Computed values

galena (PbS) (Fm-3m)
functional: DFT-HSE06
frequency of the highest optical mode at Γ calculated with the HSE06 hybrid functional, neglecting LO–TO splitting: 38 cm⁻¹
IR intensity of the strongest mode (HSE06): 2071 km/mol per formula unit
summed intensity of all IR-active modes per unit volume with the HSE06 hybrid functional: 39.05 km/mol per Å³
HSE06 intensity of the strongest IR band as a share of the total IR intensity: 100 %
strongest IR-active phonon frequency from the HSE06 hybrid functional: 38 cm⁻¹
expt.: highest zone-centre phonon = 65 cm⁻¹ (at 300 K)

Na6MgBr8 (Fm-3m)
functional: DFT-HSE06
frequency of the highest optical mode at Γ calculated with the HSE06 hybrid functional, neglecting LO–TO splitting: 238 cm⁻¹
IR intensity of the strongest mode (HSE06): 714 km/mol per formula unit
summed intensity of all IR-active modes per unit volume with the HSE06 hybrid functional: 4.37 km/mol per Å³
HSE06 intensity of the strongest IR band as a share of the total IR intensity: 39 %
strongest IR-active phonon frequency from the HSE06 hybrid functional: 132 cm⁻¹

cubic Ni2GeO4 (Fd-3m)
functional: DFT-HSE06
frequency of the highest optical mode at Γ calculated with the HSE06 hybrid functional, neglecting LO–TO splitting: 770 cm⁻¹
IR intensity of the strongest mode (HSE06): 1918 km/mol per formula unit
summed intensity of all IR-active modes per unit volume with the HSE06 hybrid functional: 56.20 km/mol per Å³
HSE06 intensity of the strongest IR band as a share of the total IR intensity: 49 %
strongest IR-active phonon frequency from the HSE06 hybrid functional: 663 cm⁻¹

cubic HfV2O7 (Pa-3)
functional: DFT-HSE06
frequency of the highest optical mode at Γ calculated with the HSE06 hybrid functional, neglecting LO–TO splitting: 1078 cm⁻¹
Raman scattering efficiency of the strongest peak above 50 cm⁻¹ (HSE06): 412.7 10⁻⁹ per cm and steradian
total Raman dS/dΩ (HSE06, non-LO modes with ω > 50 cm⁻¹): 967.4 10⁻⁹ per cm and steradian
fraction of the total integrated Raman intensity in the strongest peak (HSE06): 43 %
HSE06 Raman shift of the most intense line: 821 cm⁻¹

ilmenite-type MgMnO3
functional: DFT-HSE06
frequency of the highest optical mode at Γ calculated with the HSE06 hybrid functional, neglecting LO–TO splitting: 708 cm⁻¹
Raman scattering efficiency of the strongest peak above 50 cm⁻¹ (HSE06): 456.7 10⁻⁹ per cm and steradian
total Raman dS/dΩ (HSE06, non-LO modes with ω > 50 cm⁻¹): 1038.1 10⁻⁹ per cm and steradian
fraction of the total integrated Raman intensity in the strongest peak (HSE06): 44 %
HSE06 Raman shift of the most intense line: 708 cm⁻¹

trigonal K2GeF6
functional: DFT-HSE06
frequency of the highest optical mode at Γ calculated with the HSE06 hybrid functional, neglecting LO–TO splitting: 613 cm⁻¹
IR intensity of the strongest mode (HSE06): 576 km/mol per formula unit
summed intensity of all IR-active modes per unit volume with the HSE06 hybrid functional: 12.34 km/mol per Å³
HSE06 intensity of the strongest IR band as a share of the total IR intensity: 35 %
strongest IR-active phonon frequency from the HSE06 hybrid functional: 591 cm⁻¹
expt.: highest zone-centre phonon = 630 cm⁻¹ (powder, Raman)

NiMnO2F2 (P2/c)
functional: DFT-HSE06
frequency of the highest optical mode at Γ calculated with the HSE06 hybrid functional, neglecting LO–TO splitting: 738 cm⁻¹
IR intensity of the strongest mode (HSE06): 1485 km/mol per formula unit
summed intensity of all IR-active modes per unit volume with the HSE06 hybrid functional: 55.08 km/mol per Å³
HSE06 intensity of the strongest IR band as a share of the total IR intensity: 44 %
strongest IR-active phonon frequency from the HSE06 hybrid functional: 556 cm⁻¹

InGa3Se4 (P63mc)
functional: HSE06+D3
remark: relaxed again to a c axis 6% shorter than its try's
frequency of the highest optical mode at Γ calculated with the HSE06 hybrid functional, neglecting LO–TO splitting: 312 cm⁻¹
HSE06 intensity of the strongest IR band as a share of the total IR intensity: 38 %
IR intensity of the strongest mode (HSE06): 431 km/mol per formula unit
summed intensity of all IR-active modes per unit volume with the HSE06 hybrid functional: 5.78 km/mol per Å³
strongest IR-active phonon frequency from the HSE06 hybrid functional: 217 cm⁻¹

monoclinic Ti2Si2O7 (C2/m)
functional: DFT-HSE06
frequency of the highest optical mode at Γ calculated with the HSE06 hybrid functional, neglecting LO–TO splitting: 1180 cm⁻¹
Raman scattering efficiency of the strongest peak above 50 cm⁻¹ (HSE06): 288.8 10⁻⁹ per cm and steradian
total Raman dS/dΩ (HSE06, non-LO modes with ω > 50 cm⁻¹): 510.2 10⁻⁹ per cm and steradian
fraction of the total integrated Raman intensity in the strongest peak (HSE06): 57 %
HSE06 Raman shift of the most intense line: 86 cm⁻¹

rhombohedral PdGeF6 (R-3)
functional: DFT-HSE06
frequency of the highest optical mode at Γ calculated with the HSE06 hybrid functional, neglecting LO–TO splitting: 652 cm⁻¹
IR intensity of the strongest mode (HSE06): 937 km/mol per formula unit
summed intensity of all IR-active modes per unit volume with the HSE06 hybrid functional: 21.36 km/mol per Å³
HSE06 intensity of the strongest IR band as a share of the total IR intensity: 41 %
strongest IR-active phonon frequency from the HSE06 hybrid functional: 577 cm⁻¹

monoclinic Nd4Cu2O7 (C2/m)
functional: DFT-HSE06
frequency of the highest optical mode at Γ calculated with the HSE06 hybrid functional, neglecting LO–TO splitting: 641 cm⁻¹
IR intensity of the strongest mode (HSE06): 1933 km/mol per formula unit
summed intensity of all IR-active modes per unit volume with the HSE06 hybrid functional: 48.16 km/mol per Å³
HSE06 intensity of the strongest IR band as a share of the total IR intensity: 21 %

cubic InGa7As8 (F-43m)
functional: DFT-HSE06
frequency of the highest optical mode at Γ calculated with the HSE06 hybrid functional, neglecting LO–TO splitting: 261 cm⁻¹
IR intensity of the strongest mode (HSE06): 3002 km/mol per formula unit
summed intensity of all IR-active modes per unit volume with the HSE06 hybrid functional: 8.44 km/mol per Å³
HSE06 intensity of the strongest IR band as a share of the total IR intensity: 94 %
strongest IR-active phonon frequency from the HSE06 hybrid functional: 261 cm⁻¹

tetragonal ordered AlSb0.5P0.5 (I-42d)
functional: DFT-HSE06
frequency of the highest optical mode at Γ calculated with the HSE06 hybrid functional, neglecting LO–TO splitting: 422 cm⁻¹
HSE06 Raman efficiency of the most intense line between 150 and 450 cm⁻¹: 2356.0 10⁻⁹ per cm and steradian
HSE06-calculated total Raman efficiency S_tot in the 150–450 cm⁻¹ window without LO lines: 3627.6 10⁻⁹ per cm and steradian
area of the most intense Raman band in the 150–450 cm⁻¹ range as a percentage of the full-spectrum area (HSE06): 59 %
HSE06 frequency of the most intense Raman mode in the 150–450 cm⁻¹ range: 324 cm⁻¹

cubic ordered Ga0.875Al0.125P (F-43m)
functional: DFT-HSE06
frequency of the highest optical mode at Γ calculated with the HSE06 hybrid functional, neglecting LO–TO splitting: 437 cm⁻¹
HSE06 Raman efficiency of the most intense line between 150 and 450 cm⁻¹: 364.7 10⁻⁹ per cm and steradian
HSE06-calculated total Raman efficiency S_tot in the 150–450 cm⁻¹ window without LO lines: 609.4 10⁻⁹ per cm and steradian
area of the most intense Raman band in the 150–450 cm⁻¹ range as a percentage of the full-spectrum area (HSE06): 58 %
HSE06 frequency of the most intense Raman mode in the 150–450 cm⁻¹ range: 361 cm⁻¹

Cu2NiSiO5 (C2/m)
functional: DFT-HSE06
frequency of the highest optical mode at Γ calculated with the HSE06 hybrid functional, neglecting LO–TO splitting: 973 cm⁻¹
IR intensity of the strongest mode (HSE06): 883 km/mol per formula unit
summed intensity of all IR-active modes per unit volume with the HSE06 hybrid functional: 50.17 km/mol per Å³
HSE06 intensity of the strongest IR band as a share of the total IR intensity: 17 %

Ca6MnO8 (Fm-3m)
functional: DFT-HSE06
frequency of the highest optical mode at Γ calculated with the HSE06 hybrid functional, neglecting LO–TO splitting: 542 cm⁻¹
IR intensity of the strongest mode (HSE06): 2573 km/mol per formula unit
summed intensity of all IR-active modes per unit volume with the HSE06 hybrid functional: 49.59 km/mol per Å³
HSE06 intensity of the strongest IR band as a share of the total IR intensity: 25 %